Task: estimate the DFT (r2SCAN) result for ZrCr2AlC2 (P63/mmc).
Answer: average DOS within approximately ±0.4 eV of the Fermi level 0.415 states/eV per atom, spin polarisation of the electronic states near the Fermi level 43.25 %, G_VRH 102.4 GPa, VRH-averaged elastic modulus E 250.8 GPa, C11 305.9 GPa and C12 92.35 GPa

Q: What does PET-OMat-S (machine-learned potential) give for In6N2P3Sb (Pm) (+0.5% biaxial strain in the (010) plane)?
A: The volume is 24.0 Å³/atom.

Q: What does SCAN give for rhombohedral ordered Ba₀.₈Ca₀.₂Te (R3̄m, rhombohedral)?
A: The electron effective mass is 0.38 m₀.

Q: What does PET-MAD-S 1.6 (machine-learned potential) give for orthorhombic Sn₂MgP₂ (Cmc2₁, orthorhombic)?
A: The bulk modulus B is 31 GPa.

Q: What does HSE06+D3(BJ) give for orthorhombic C₂H₆Cl₅TaTe (Cmc2₁, orthorhombic) (pressure: 2 GPa)?
A: The volume is 15.3 Å³/atom.
When C2H6Cl5TaTe (Cmc21) at ambient pressure is measured, the volume is 17.25 Å³/atom (100 K, diffraction).

Task: estimate the PBEsol+SOC result for hcp Co (udud magnetic order).
Answer: magnetization M 0.00 μB/atom
As measured, Co (P63/mmc) has a saturation moment per atom of 1.71 μB.

Q: What does LDA (VWN) give for cubic Fe₄ReV (F4̄3m, cubic) (+2% equibiaxial strain in (001))?
A: The magnetization M is 0.55 μB/atom.

Q: What does PET-MAD-S 1.6+D3(BJ) (machine-learned potential) give for C28H14I2N4 (P-1) (remark: doubtful: it relaxed to a cell whose proportions differ from the given one's by over 8%)?
A: The G_VRH is 4.78 GPa, the VRH-averaged elastic modulus E is 12.56 GPa and the Voigt-Reuss-Hill Poisson ratio ν_VRH is 0.313.

Task: estimate the LMBJ result for Cu2ZnSiSSe3 (Cm).
Answer: calculated lowest direct bandgap 1.392 eV

Task: estimate the DFT (r2SCAN) result for trigonal Sr₃Fe₃Si₂NbO₁₄ (P321, trigonal) (↑↑ spin arrangement).
Answer: volume 13.4 Å³/atom

Task: estimate the DFT (LDA) result for rhombohedral Ni₃CoMgO₈ (R3̄m, rhombohedral) (-3% equibiaxial strain in (112̄0)).
Answer: average DOS within approximately ±0.4 eV of the Fermi level 0.642 states/eV per atom

Q: What does DFT (r2SCAN) give for monoclinic AlGaMgS₃Se (Cc, monoclinic)?
A: The enthalpy of formation is -1.15 eV/atom.

Task: estimate the RPA@r2SCAN result for HgSbP (R3m) (remark: doubtful: it includes the strain energy of another functional's geometry).
Answer: enthalpy of formation 0.16 eV/atom

Q: What does DFT (r2SCAN) give for orthorhombic ScSrS₂ (Imma, orthorhombic) (P1̄-ordered)?
A: The volumetric mass density is 3.691 g/cm^3, the average nearest-neighbor distance is 2.737 Å, the lattice parameter a is 7.888 Å, the unit-cell parameter b is 11.23 Å and the unit-cell parameter c is 7.993 Å.

Q: What does MACE-MPA-0 (machine-learned potential) give for tetragonal SnCu (I4/mmm, tetragonal)?
A: The volume is 19.8 Å³/atom.
In experiments on SnCu (P63/mmc), the volume is 19.33 Å³/atom (diffraction).

Q: What does DFT (r2SCAN) give for tetragonal Al₃CoPt₂ (P4/mmm, tetragonal)?
A: The lattice parameter a is 2.822 Å, the unit-cell parameter c is 10.03 Å, the volumetric mass density is 11.01 g/cm^3 and the average nearest-neighbor distance is 2.566 Å.

Task: estimate the PET-OMat-S (machine-learned potential) result for Sr2Ni4Si3 (I-4m2).
Answer: volume 17.7 Å³/atom

Q: What does HSEsol give for tetragonal LaAsO₄ (I4₁/amd, tetragonal) (-3% equibiaxial strain in (001))?
A: The calculated band gap Eg is 5.99 eV.

Task: estimate the DFT (r2SCAN) result for X2-Y2SiO5 (C2/c) (-1% biaxial strain in the (001) plane).
Answer: calculated band gap Eg 5.50 eV
Experiment gives unstrained Y2SiO5 (C2/c) an optical gap of 6.69 eV (8 K).

Task: estimate the DFT-PBEsol result for CrRuP (Pnma) (+1.6% biaxial strain in the (001) plane).
Answer: max. atomic spin moment ms 2.454 μB, E(ε) − E(0) 7.076 meV per atom and direction-averaged in-plane stress σip (positive for tension) 5.635 GPa

Q: What does hybrid DFT (HSE06) give for cubic PtRhMnMg (F4̄3m, cubic)?
A: The min. optical phonon freq. at Γ (imag. as negative) is 148.3 cm^-1.

Task: estimate the hybrid DFT (HSE06) result for trigonal AlCuNiTi (P3̄m1, trigonal) (using the HfNiCuAl cell parameters).
Answer: calculated band gap Eg 0.00 eV

Q: What does DFT-PBEsol give for hexagonal MgCa₅Se₆ (P6̄2m, hexagonal)?
A: The calculated band gap Eg is 2.26 eV.

Task: estimate the DFT (LDA) result for monoclinic ordered Ge₀.₇₅Sn₀.₂₅S₀.₂₅Se₀.₇₅ (Cm, monoclinic) (remark: doubtful: the gap is so narrow that the bands may be crossed or inverted).
Answer: calculated band gap Eg 0.13 eV

Task: estimate the rVV10 result for CdSnSSe (Pmm2) (at 4 GPa).
Answer: average DOS within approximately ±0.2 eV of the Fermi level 0.233 states/eV per atom

Task: estimate the DFT (r2SCAN) result for cubic AlAg₂NaBr₆ (Fm3̄m, cubic).
Answer: volume 28.0 Å³/atom

Task: estimate the r2SCAN+rVV10 result for trigonal Ta₂ZrSe₄Te₂ (P3m1, trigonal).
Answer: enthalpy of formation -0.91 eV/atom

Q: What does hybrid DFT (HSE06) give for AgPd7Al8 (Cm)?
A: The average DOS within approximately ±0.4 eV of the Fermi level is 0.294 states/eV per atom.

Q: What does rSCAN give for wurtzite AlAs (P63mc) (+2% uniaxial strain along [0001])?
A: The calculated band gap Eg is 1.94 eV.
When unstrained AlAs (F-43m) is measured, the band gap is 2.16 eV (approximate).

Q: What does hybrid DFT (HSE06) give for triclinic PdSe₂F₂ (P1̄, triclinic)?
A: The calculated lowest direct bandgap is 0.977 eV.

Task: estimate the DFT-PBEsol result for Pt3Ni2 (P-1) (spins ferromagnetic).
Answer: enthalpy of formation -0.05 eV/atom

Task: estimate the HSE12s result for Ca8Co (Fm-3m) (+1.5% uniaxial strain along [110], other dimensions held).
Answer: E(ε) − E(0) 1.011 meV per atom and uniaxial stress (+ tensile, − compressive) 0.522 GPa